DFT results

formula, space group, case, functional, remark, atomic volume [Å^3/atom], experimental value
Mn5Co, Pmmm, -, MEAM (force field), -, 12, -
Sc8AsPBi6, Immm, (100)-plane biaxial strain: -0.5%, GGA-PBEsol, -, 24, -
Mg4HgPbSe4Te2, Cm, -1.5% biaxial strain in the (010) plane, CHGNet 0.3.0 (machine-learned potential), -, 31, -
In2SeS, P21/m, -, PET-OMAD-S+D3(BJ) (machine-learned potential), -, 26, -
BaZnPb6, P4/mmm, -, HSE, -, 34, -
Sn8Bi2AsP3, Pm, -, r²SCAN+rVV10, -, 26, -
YTaBi2O8, Cmmm, -, r²SCAN, -, 14, -
Sr2CaIrS6, P21/c, -, GGA-PBEsol, -, 22, -
Nb4TiC3, P63/mmc, -, GAM, -, 13, -
HfTa, Pm-3m, (001)-plane biaxial strain: -0.75%, HSEsol, -, 20, -
krypton (Kr), Fm-3m, -, r²SCAN+D3(BJ), -, 46, -
Si13C, Imm2, -, GGA-PBEsol, -, 18, -
LaAlSe2, Cm, -, SCAN+rVV10, -, 25, -
Lu2C3N6, C2/m, -, GGA-PBEsol, -, 12, "Lu2C3N6 (R32): volume = 15.16 Å³/atom (293 K, diffraction)"
Sr2IrPtGa4, Amm2, -, GGA-PBEsol, -, 21, -
C20H28S4, P-1, -, HSE06+D3, -, 9, "volume = 9.83 Å³/atom (293 K, diffraction)"
In2Ga3P5, Cm, -, vdW-DF2, -, 25, -
Ag2HgSnSe3Te, Cm, -, GGA-PBEsol, -, 29, -
YCuS2, C2/m, -, GGA-PBEsol, -, 20, YCuS2 (Pnma): volume = 21.06 Å³/atom (diffraction)
Ru2PtNiAl4, P4mm, -, HISS+SOC, -, 13, -
Rh3Co13, Cmm2, -, GGA-PBEsol, -, 11, -
PuGe, Pnma, -, MACE-MPA-0 (machine-learned potential), doubtful: it relaxed to a cell whose proportions differ from the given one's by over 8%, 24, -
Ta5Al, Cmmm, +1.5% uniaxial strain along [010], EAM (force field), doubtful: it relaxed to a cell whose proportions differ from the given one's by over 8%, 18, -
Zn2CdO3, Cmc21, -, GGA-PBEsol, -, 13, -